DFT results

[DFT-PBEsol] CoNi2Cu5 (Pm), neutral O interstitial, 32-atom cell: near-Fermi-level density of states (DOS, window half-width ≈ 0.4 eV) = 0.828 states/eV per atom, spin polarisation near the Fermi level = -45.77 %, cell spin magnetic moment = 9.249 μB, maximum site-projected spin moment = 1.617 μB
[TM] ordered Ga0.875Al0.125P0.375As0.625 (No. 8), Te(As) (site 4 of 5), 1 in 10 (remark: doubtful: it includes the strain energy of another functional's geometry): ΔE_sub = 1.22 eV
[revPBE0] thortveitite-type Sc2Ge2O7, Y(Sc), 1 in 6: computed widest DOS gap near the Fermi level E_F = 7.049 eV, computed occupied-unoccupied gap = 7.049 eV
[SevenNet-l3i5 (machine-learned potential)] Sr2SnRuO6 (C2/m): Voigt–Reuss–Hill shear modulus = 47.38 GPa, VRH Young's modulus = 129.1 GPa, largest normal-mode wavenumber at the simulation cell's Brillouin-zone center = 692.4 cm⁻¹, enthalpy of mixing ΔH_mix from the Imma end members SrSnO3 and SrRuO3 = 32.19 meV/atom, VRH Poisson's ratio = 0.362, longitudinal sound velocity v_l (polycrystalline) = 5.976 km/s
[DFT (r2SCAN)] Rb3TaS2Se2 (No. 42): compression modulus = 16 GPa
[MS-B86bl] La8IrPt5 (No. 82) (remark: doubtful: it includes the strain energy of another functional's geometry): formation energy per atom = -0.94 eV/atom
[DFT-PBEsol] ordered Ba0.5Ca0.5Zn2O3 (No. 12): mean atomic volume = 12.4 Å3/atom
[MACE-MPA-0 (machine-learned potential)] TiMn2Ga5 (I4/mmm): formation energy per atom = -0.27 eV/atom
[mBEEF] CaCo6As4 (No. 187), Fe(Co) (11-fold site), 1 in 18 (remark: doubtful: it includes the strain energy of another functional's geometry): ΔE_sub = -0.41 eV
[hybrid DFT (HSE06)] Ag8Ga (No. 139), (110) surface plane, 12.1 Å film: near-Fermi-level density of states (DOS, window half-width ≈ 0.2 eV) = 0.259 states/eV per atom
[DFT (r2SCAN)] Hf3CuC (No. 63), (110) surface plane, 6.3 Å film: WF = 3.21 eV
[DFT-PBEsol] alpha-Cu3V2O8 (No. 2), Sb(V), 1 in 4 (remark: doubtful: the moment doesn't fit the electron count, so bands are partly filled on this k-mesh): near-Fermi-level density of states (DOS, window half-width ≈ 0.4 eV) = 0.262 states/eV per atom, spin polarisation near the Fermi level = -24.04 %, cell spin magnetic moment = 3.814 μB, maximum site-projected spin moment = 0.586 μB
[DFT-PBEsol] CsGdTe4 (No. 125), (100) surface plane, 13.5 Å film: EA = 3.74 eV
[DFT (r2SCAN)] monoclinic Ga2O3, Be(Ga) (4-fold site), 1 in 16: computed widest DOS gap near the Fermi level E_F = 2.547 eV, computed occupied-unoccupied gap = 0.488 eV [experiment: undoped Ga2O3 (C2/m): band gap 4.9 eV (direct)]
[DFT (LDA)] CoI3 (No. 12): m_e* = 1.16 mₑ
[WC] GaAl5N5P (No. 146), B(Al) (site 1 of 3), 1 in 10 (remark: doubtful: it includes the strain energy of another functional's geometry): ΔE_sub = 1.40 eV
[SCAN+rVV10] V6MoFe (No. 200), neutral vanadium on the Fe site, 32-atom cell: near-Fermi-level density of states (DOS, window half-width ≈ 0.4 eV) = 1.094 states/eV per atom
[optB88-vdW] Pb3Sn2SSe4 (No. 139), (100) surface plane, 8.5 Å film: EA = 3.72 eV
[DFT (r2SCAN)] Nb7Ir6 (No. 166), (10-11) surface plane, 8.9 Å film: mean nearest-neighbour distance = 2.632 Å, z_max − z_min of the slab's atomic positions = 8.227 Å, shortest interatomic distance d_min = 2.554 Å
[hybrid DFT (HSE06)] Ag4Zn3 (No. 139), (100) surface plane, 7.6 Å film: computed E_gap = 0.00 eV
[PET-OMat-S+D3(BJ) (machine-learned potential)] beta-Ga2Se3 (Cc): mean atomic volume = 24.5 Å3/atom [experiment: volume 24.56 Å³/atom (diffraction)]
[hybrid DFT (HSE06)] Ti3AgS6 (P-31c), Se substituting for S, 1 in 24: near-Fermi-level density of states (DOS, window half-width ≈ 0.4 eV) = 0.332 states/eV per atom
[DFT-PBEsol] Ag6Cd2HgSn3S6Se6 (No. 1): mean atomic volume = 25.5 Å3/atom
[DFT (r2SCAN)] ordered RbCuMnTe1.5S0.5 (No. 5) (remark: not the ground state; doubtful): m_h* (harmonic average over directions) = 0.512 mₑ
[optB86b-vdW] Sr2GeO4 (Fddd), (010) surface, 7.8 Å film: ionisation energy = 5.47 eV
[hybrid DFT (HSE06)] Be2La2O5 (C2/c), neutral O vacancy (site 3 of 4), 36-atom cell, from the pure elements: energy of formation = 6.72 eV
[PBEsol+DMFT] IrNiSe4 (No. 12): computed E_gap = 0.00 eV
[WC] PbCdSn2Se4 (No. 66) (remark: doubtful: it includes the strain energy of another functional's geometry): formation energy per atom = -0.51 eV/atom
[DFT (r2SCAN)] Sn4BiTe5 (No. 166), neutral Bi(Te) (site 1 of 3), 30-atom cell, from the pure elements: energy of formation = 0.42 eV
[r2SCAN+D3(BJ)] ordered YSc2In0.5Ga0.5C (No. 139): mean atomic volume = 19.7 Å3/atom
[hybrid DFT (HSE06)] ZrTiTe3 (No. 11), (010) surface plane, 3.8 Å film: EA = 4.54 eV
[PET-OMat-S (machine-learned potential)] ordered ScIn0.5Ga2Al0.5As4 (No. 6): formation energy per atom = -0.42 eV/atom